First-principles data

tetragonal SnHfSr2O6 (space group P4/mmm), under 2 GPa by PBEsol (remark: doubtful) → directional harmonic mean hole mass ⟨1/m_h*⟩⁻¹ 1.300 m₀
monoclinic Ti7HfSi7Ge (space group Pm), +4.5% biaxial (001) strain at constant perpendicular cell length by PET-OMat-S (machine-learned potential) → E(ε) − E(0) 58.96 meV atom⁻¹, avg. in-plane stress (+ = tension) 12.25 GPa
orthorhombic SnTiPb2O6 (space group Amm2) by PBE (remark: doubtful) → directional harmonic mean hole mass ⟨1/m_h*⟩⁻¹ 0.700 m₀
zinc blende CdTe (space group F-43m) by PBEsol → mass density 5.822 g cm⁻³, average nearest-neighbor distance ⟨d_NN⟩ 2.812 Å, unit cell dimension a 6.494 Å, mean distance between the cadmium site and the 4 closest atoms 2.812 Å; vs measured: density = 5.85 g/cm³ (cubic), a = 6.477 Å
Nb2S2SeTe (space group P3m1), on the lattice of Mo2S2SeTe by PBE+D3(BJ) → average nearest-neighbor distance ⟨d_NN⟩ 2.556 Å, mean distance between the niobium site and the 6 closest atoms 2.582 Å
monoclinic K2O6BrCl (space group Cm) by SevenNet-l3i5 (machine-learned potential) → lowest q = 0 optical phonon frequency ν_opt (minus sign if imaginary) 59.37 cm⁻¹
MnGeS2 (space group C2/m), -1.5% biaxial strain in the (001) plane, other dimensions held by PBE → average nearest-neighbor distance ⟨d_NN⟩ 2.590 Å, minimum first-shell coordination distance d_min of Ge 2.687 Å, maximum first-shell Ge–neighbour separation r_max 2.690 Å
hexagonal SiO2 (space group P6_222) by PBEsol (remark: without LO-TO splitting) → highest optical phonon frequency at Γ 1179 cm⁻¹; vs measured: SiO2 (rutile (stishovite), P42/mnm): highest zone-centre phonon = 967 cm⁻¹ (Raman scattering)
ZrO2 (space group P42/nmc) by PBEsol → elastic constant C11 372.6 GPa, elastic constant C12 223.3 GPa, elastic constant C13 65.36 GPa, elastic constant C33 311.5 GPa, elastic constant C44 34.14 GPa
monoclinic Ni2PdCoSi2Ge2 (space group Pm) by PET-OMat-S (machine-learned potential) → mean atomic volume 13.5 Å³ per atom
GeSc2Te4 (space group Cccm) by TPSS (remark: doubtful: the gap is so narrow that the bands may be inverted) → directional harmonic mean hole mass ⟨1/m_h*⟩⁻¹ 0.286 m₀
tetragonal GeSiO4 (space group I-4m2), with the lattice vectors of SnSiO4 by PBEsol (remark: doubtful) → directional harmonic mean hole mass ⟨1/m_h*⟩⁻¹ 3.994 m₀